hexagonal WVP$_{2}$Cl$_{2}$ in P$\bar{6}$m2, no. 187 by rev-vdW-DF2 -> density of electronic states g(E) within roughly 0.2 eV on either side of the Fermi level 0.734 states/eV per atom
tetragonal WNb$_{3}$ in P4/mmm, no. 123, +1.6% biaxial strain in the (100) plane, other dimensions held by r2SCAN meta-GGA -> density of electronic states g(E) within roughly 0.2 eV on either side of the Fermi level 1.136 states/eV per atom, strain-induced change in total energy 11.35 meV atom⁻¹, average in-plane stress (σ$_{xx}$ + σ$_{yy}$)/2 (tensile > 0) 6.367 GPa
WNbS$_{2}$Te$_{2}$, nanosheet by GGA-PBEsol -> density of electronic states g(E) within roughly 0.2 eV on either side of the Fermi level 0.644 states/eV per atom
tetragonal B$_{2}$NSb in P$\bar{4}$m2, no. 115 by r2SCAN meta-GGA -> density of electronic states g(E) within roughly 0.2 eV on either side of the Fermi level 0.346 states/eV per atom, average Fermi velocity 6.438 10⁵ m/s
Mo by GGA-PBEsol -> density of electronic states g(E) within roughly 0.2 eV on either side of the Fermi level 0.618 states/eV per atom, average Fermi velocity 8.009 10⁵ m/s
fluorite-type NiSi$_{2}$, at 3 GPa by GGA-PBEsol -> density of electronic states g(E) within roughly 0.2 eV on either side of the Fermi level 0.291 states/eV per atom, average Fermi velocity 6.523 10⁵ m/s
L10 NiPt in P4/mmm by GGA-PBEsol -> density of electronic states g(E) within roughly 0.2 eV on either side of the Fermi level 1.494 states/eV per atom, average Fermi velocity 3.143 10⁵ m/s, spin polarisation in the vicinity of the Fermi level -44.53 %, maximum spin magnetic moment on a single atom 0.691 Bohr magnetons, energy relative to the CuPt-type phase -42.51 meV atom⁻¹; vs experiment: Ni0.5Pt0.5 (alloy, Fm-3m): ordered moment 0.28 μB (for Ni, magnetic diffuse neutron scattering)
rhombohedral Mn$_{3}$FeGe$_{4}$ in R3, no. 146, at 2 GPa by GGA-PBEsol -> density of electronic states g(E) within roughly 0.2 eV on either side of the Fermi level 0.553 states/eV per atom, spin polarisation in the vicinity of the Fermi level -51.19 %, maximum spin magnetic moment on a single atom 2.067 Bohr magnetons
Pt4Ge3Si3 in P-6m2 by GGA-PBEsol -> density of electronic states g(E) within roughly 0.2 eV on either side of the Fermi level 0.356 states/eV per atom
hexagonal MnRh$_{3}$B$_{2}$C$_{2}$ in P$\bar{6}$m2, no. 187 by DFT-LDA -> density of electronic states g(E) within roughly 0.2 eV on either side of the Fermi level 0.293 states/eV per atom
rock-salt LaS in Fm$\bar{3}$m, no. 225 by PBE+D3 -> density of electronic states g(E) within roughly 0.2 eV on either side of the Fermi level 0.475 states/eV per atom, average Fermi velocity 8.519 10⁵ m/s
LiAg2O6 in P321, on the lattice of LiAg2F6 by GGA-PBEsol -> density of electronic states g(E) within roughly 0.2 eV on either side of the Fermi level 1.525 states/eV per atom